First-principles data

With PBE, we obtain for a (010)-oriented film of SrCl2 (~13 Å thick, outermost Cl replaced by I) a VBM depth below vacuum of 6.73 eV.

With PET-OMat-S (machine-learned potential), we obtain for B2 HfCo an atomic volume of 15.7 Å^3/atom. Measurements on it find a volume of 15.84 Å³/atom (diffraction).

With LDA, we obtain for the (100) surface of rutile SnO2 (P42/mnm) (4.8 Å film) an electron affinity of 6.75 eV. In the lab, SnO2 (rutile, P42/mnm) shows an electron affinity of 4.5 eV (approximate, from conduction band minimum versus vacuum).

Calculations on Ga2NAs(11-20) surface (P3m1) (3.6 Å thick) with PBEsol yield a computed VBM–CBM gap of 2.06 eV.

With PBEsol, we obtain for Ge-site Si (Si(Ge)) (next to 5 Ge, 3 Nb and 2 Ta) in Ta2NbGe6 (C222) (16.7% Si substitution) a density of states within about 0.4 eV of the Fermi energy of 0.331 states/eV per atom.

Calculations on a neutral Nb vacancy defect (Vac(Nb)) in a sheet of NbS2 (36-site supercell) with PBEsol yield a geometric thickness (center to center of the outermost atoms) of 3.290 angstrom, a mean outward relaxation of the nearest neighbours around the defect of 0.149 angstrom and a maximum host-atom displacement Δr_max of 0.149 angstrom.

With LDA (VWN), we obtain for a (001)-oriented film of Co2CuAl (thickness ≈ 8 Å, indices referred to the ordered cell, In substituted for the outermost Al) a net magnetic moment μ of 0.59 μ_B/atom.

With PBE, we obtain for Zn substituting for Si (next to 4 Co) in Co2NiSi6 (P-3m1) (1 in 24) a density of states within about 0.4 eV of the Fermi energy of 0.312 states/eV per atom.

Calculations on a neutral Re vacancy defect (Vac(Re)) in ReSTe (I-4m2) (24-atom simulation cell, with respect to the elemental phases) with r²SCAN (remark: doubtful: it includes the strain energy of another functional's geometry) yield an E_f of 2.47 eV.

With PBE, we obtain for a neutral O vacancy defect (Vac(O)) (next to 2 Mg and 2 Si) in MgSiO3 (R32) (40-site supercell) a mean outward relaxation of the nearest neighbours around the defect of -0.092 angstrom and a maximum host-atom displacement Δr_max of 0.175 angstrom.

Calculations on Sb substituting for Si in Mg2SiO4 (Fd-3m) (1 in 4) with PBEsol (remark: doubtful) yield a total magnetization of the cell of 0.374 Bohr magnetons and a max. atomic spin moment ms of 0.079 Bohr magnetons.

Calculations on the (11-20) surface of Cd2Zn3Se2Te3 (R3m) (6.6 Å film) with PBE yield an average nearest-neighbor distance ⟨dNN⟩ of 2.577 angstrom, a geometric slab thickness excluding atomic radii of 5.191 angstrom and a shortest interatomic distance of 2.410 angstrom.

Calculations on S substituting for N in layered hexagonal AlN (P63/mmc) (1 in 24) with LAK (remark: doubtful: it includes the strain energy of another functional's geometry) yield a substitutional energy of 6.69 eV.

Calculations on Mo-site Nb (Nb(Mo)) (site 3 of 3) in Ta3Mo3Al2C4 (P3m1) (16.7% Nb substitution) with PBEsol yield a density of states within about 0.4 eV of the Fermi energy of 0.396 states/eV per atom.

With LDA, we obtain for ordered Cd0.8Zn0.2S0.6Se0.4 (Imm2) a bulk modulus of 64 GPa.

Calculations on NbWMo2S8 (P3m1) with LDA yield a density of states within about 0.4 eV of the Fermi energy of 0.187 states/eV per atom.

With rSCAN, we obtain for a neutral Hf vacancy defect (Vac(Hf)) in HfZrCN (R3m) (28-site supercell) a density of states within about 0.4 eV of the Fermi energy of 0.165 states/eV per atom.

Calculations on a nanosheet of TlInAl2Br8 (P-1) (1L nanosheet) with LDA yield a computed smallest valence-to-conduction band gap at the same k-point of 2.276 eV.

With PBE, we obtain for Pb2HfSnO6 (Amm2) (remark: doubtful) a lattice parameter c of 8.356 angstrom.

Calculations on the (010) surface of Zn2SO (Cm) (5.2 Å film) with PET-OMat-S+D3(BJ) (machine-learned potential) yield a specific surface energy of 0.80 J/m².

With MACE-MPA-0 (machine-learned potential), we obtain for a neutral O vacancy defect (Vac(O)) (next to 1 Ti) in orthorhombic perovskite BaTiO3 (30-atom simulation cell, with respect to the elemental phases) an E_f of 4.96 eV.

Calculations on Mg2AsI(11-20) surface (P3m1) (6.2 Å thick) with SCAN yield an electron affinity of 3.80 eV.

Calculations on neutral In on the Al site (In(Al)) in InAlNSb (R3m) (28-site supercell) with r²SCAN yield a density of states within about 0.4 eV of the Fermi energy of 0.207 states/eV per atom.

With rev-vdW-DF2, we obtain for SnSi2CGe2 (P3m1) a computed energy gap between occupied and unoccupied states of 0.000 eV.